LAK gives tetragonal AsGePd₂Sr (space group I4mm) a DOS near E_F (about ±0.2 eV) of 0.435 states/eV per atom.
PET-OMat-S (machine-learned potential) gives rhombohedral cesium oxide (space group R3̄m) (-1% biaxial strain in the (0001) plane) a V/N of 39 A^3/atom. Experiment gives unstrained Cs2O (R-3m) a volume of 33.10 Å³/atom (diffraction).